Computed values

tetragonal scheelite bismuth vanadate (space group #88) was studied in evGW0@r2SCAN, where its computed widest DOS gap near the Fermi level E_F equals 3.855 eV and its computed ε(lowest unoccupied) − ε(highest occupied) equals 3.855 eV.

Within DD-r2SCANH, a neutral I vacancy (next to 1 K, 3 Rb and 2 Tl) in Rb2KTlI4 (space group P2/m) (32-atom cell) is found to have a computed widest DOS gap near the Fermi level E_F of 3.015 eV, a computed ε(lowest unoccupied) − ε(highest occupied) of 2.012 eV, a total magnetization of the cell of 1 Bohr magnetons and a largest on-site spin moment of 0.161 Bohr magnetons.

Within DFT-HSE06, S substituting for P in RaCd2P2 (space group P-3m1) (1 in 12) is found to have a computed widest DOS gap near the Fermi level E_F of 1.074 eV and a computed ε(lowest unoccupied) − ε(highest occupied) of 0.000 eV.

A niobium-for-silicon substitution in thortveitite-type lutetium pyrosilicate (1 in every 6 substituted) was studied in DFT-PBEsol, where its computed widest DOS gap near the Fermi level E_F equals 3.953 eV and its computed ε(lowest unoccupied) − ε(highest occupied) equals 0.385 eV. As measured, undoped Lu2Si2O7 (C2/m) has an optical gap of 7.15 eV (10 K, exciton peak in synchrotron VUV luminescence excitation).

A zinc-for-gallium substitution (site 4 of 7) in Ga7AlP2As6 (space group #160) (1 in every 21 substituted) was studied in DFT-HSE06, where its computed widest DOS gap near the Fermi level E_F equals 1.679 eV and its computed ε(lowest unoccupied) − ε(highest occupied) equals 0.000 eV.

Within HSE03, MoSTe (space group #62) is found to have a computed widest DOS gap near the Fermi level E_F of 1.129 eV and a computed ε(lowest unoccupied) − ε(highest occupied) of 1.129 eV.

An iron-for-cobalt substitution (site 1 of 2) in tavorite-type LiCoSO4F (1 in every 4 substituted) was studied in r2SCAN+rVV10, where its computed widest DOS gap near the Fermi level E_F equals 1.403 eV and its computed ε(lowest unoccupied) − ε(highest occupied) equals 0.319 eV.

Zn2GeSiN4 (space group #121) was studied in WC, where its computed widest DOS gap near the Fermi level E_F equals 1.787 eV and its computed ε(lowest unoccupied) − ε(highest occupied) equals 1.787 eV.

In substituting for Ca in SrCa2O3 (space group P-3m1) (1 in 8) was studied in N12-SX, where its computed widest DOS gap near the Fermi level E_F equals 2.799 eV, its computed ε(lowest unoccupied) − ε(highest occupied) equals 0.680 eV, its total magnetization of the cell equals 0.999 Bohr magnetons and its largest on-site spin moment equals 0.374 Bohr magnetons.

A copper-for-nickel substitution in ilmenite nickel titanate (with 12.5% copper) was studied in DD-r2SCANH (remark: not the ground state; doubtful: the cells may be in different spin or electronic states, so their differences needn't come from the stated change), where its computed widest DOS gap near the Fermi level E_F equals 1.535 eV and its computed ε(lowest unoccupied) − ε(highest occupied) equals 1.535 eV.

Within DD-r2SCANH, Na2TlInS4 (space group P2/m) is found to have a computed widest DOS gap near the Fermi level E_F of 1.832 eV and a computed ε(lowest unoccupied) − ε(highest occupied) of 1.832 eV.

Within HISS, neutral interstitial sulfur in Cd6HgS4Se3 (space group #160) (42-atom supercell) is found to have a computed widest DOS gap near the Fermi level E_F of 1.671 eV and a computed ε(lowest unoccupied) − ε(highest occupied) of 1.671 eV.